DFT results

Experimentally, BaH2TeO2F4 (Pmn21) has an optical gap of 5.9 eV. We ran HISS on BaH2TeO2F4 in Pmn21 and found that its calculated band gap is 7.19 eV.
When a (10-11) slab of rhombohedral intermetallic Ni3Sn2 in #166 (13.2 Å slab) is calculated with HISS, the average DOS within approximately ±0.2 eV of the Fermi level is 0.427 states/eV per atom.
When the (101) surface of Ti3FeRh2 in P4/mmm (5.6 Å film) is calculated with HISS (remark: doubtful), the average DOS within approximately ±0.2 eV of the Fermi level is 0.350 states/eV per atom.
When trigonal Pb5SnTe6 (lead tin telluride) in #164 is calculated with DFT (r2SCAN), the lattice parameter a is 4.602 Å and the c is 22.57 Å.
We ran PET-MAD-S 1.6 (machine-learned potential) on orthorhombic RaSrCdSb2 (radium strontium cadmium antimonide) in #36 and found that its enthalpy of formation is -1.02 eV/atom.
We ran DFT (r2SCAN) on cobalt substituting for iron in a sheet of YFeF6 (yttrium iron fluoride) (x_Co = 16.7%) and found that its total magnetization of the cell is 29 Bohr magnetons and its highest spin moment of any atom is 4.184 Bohr magnetons.
When a (110) slab of tetragonal intermetallic Zr4CrZn3 in #123 (11.6 Å slab) is calculated with HISS, the calculated band gap is 0.00 eV.
When the neutral chromium vacancy in rhombohedral intermetallic Hf2WCr3 in #166 (24-atom cell, chemical potentials of the pure elements) is calculated with hybrid DFT (HSE06) (remark: doubtful: it includes the strain energy of another functional's geometry), the ΔEf is 3.14 eV.
We ran r2SCAN+SOC on Ta2V2GaGe in C2/m and found that its average DOS within approximately ±0.4 eV of the Fermi level is 0.642 states/eV per atom and its E_mix (ref. TaVGa and TaVGe, both Imma) is -19.3 meV per atom.
When a (001) slab of monoclinic intermetallic NiCu2Sn4 in #12 (10.3 Å slab) is calculated with DFT (r2SCAN), the vacuum work function is 4.36 eV.
When bismuth substituting for manganese in triclinic Cs2MnSnTe4 (cesium manganese tin telluride) in #2 (sublattice concentration 1/4) is calculated with DFT (LDA) (remark: doubtful: it includes the strain energy of another functional's geometry), the substitutional energy is 0.73 eV.
When the neutral fluorine vacancy in a sheet of ZrF4 (zirconium fluoride) (40-atom simulation cell) is calculated with hybrid DFT (HSE06), the VBM depth below vacuum is 3.61 eV.
When a (010) slab of orthorhombic ordered InP0.25As0.75 in #31 (17.1 Å slab) is calculated with hybrid DFT (HSE06), the electron affinity (EA) is 4.13 eV.
When monoclinic GaAlInP2As in #5 is calculated with hybrid DFT (HSE06), the calculated band gap is 1.99 eV.
When antimony substituting for zirconium in rhombohedral BaZrO3 (barium zirconium oxide) in #167 (sublattice concentration 1/6) is calculated with r2SCAN+rVV10, the total magnetization of the cell is 1 Bohr magnetons and the highest spin moment of any atom is 0.227 Bohr magnetons.
We ran HSEsol on a (10-10) slab of MgZn2-type Re2Lu (13.8 Å slab) and found that its average DOS within approximately ±0.2 eV of the Fermi level is 0.509 states/eV per atom.
We ran PET-OMAD-S+D3(BJ) (machine-learned potential) on a sheet of InGaS2Se in Cmc21 (3 layers) and found that its cleaving energy is 0.51 J/m².
We ran r2SCAN+SOC on the (10-10) surface of Ca2RhZn3 in P63/mmc (9.2 Å film) and found that its average DOS within approximately ±0.2 eV of the Fermi level is 0.514 states/eV per atom.
We ran DFT (LDA) on the (100) surface of TeSe5 in C2 (10.5 Å film) and found that its VBM depth below vacuum is 5.86 eV.
When germanium substituting for antimony in trigonal Sn2Sb2Te5 in #164 (sublattice concentration 1/8) is calculated with hybrid DFT (HSE06) (remark: doubtful: it includes the strain energy of another functional's geometry), the substitutional energy is 0.29 eV.
We ran DFT (PBEsol) on tetragonal intermetallic Au2CuIn in #139 and found that its enthalpy of formation is -0.10 eV/atom.
We ran EV93 on a (001) slab of orthorhombic NiTi2O5 (nickel titanium oxide) in #63 (9.8 Å slab) and found that its highest spin moment of any atom is 1.591 Bohr magnetons.
When monoclinic Sn4MgZnO6 (tin magnesium zinc oxide) in #6 is calculated with hybrid DFT (HSE06), the volumetric mass density is 4.657 g/cm3, the mean nearest-neighbour (NN) spacing is 1.992 Å, the lattice parameter a is 4.948 Å, the lattice parameter b is 3.323 Å, the c is 14.32 Å and the β (conventional cell) is 90.09 deg.
When the neutral fluorine vacancy in tetragonal Cu2Sr2SSeF2 in #99 (32-atom simulation cell) is calculated with r2SCAN+D3(BJ), the total magnetization of the cell is 1 Bohr magnetons and the highest spin moment of any atom is 0.035 Bohr magnetons.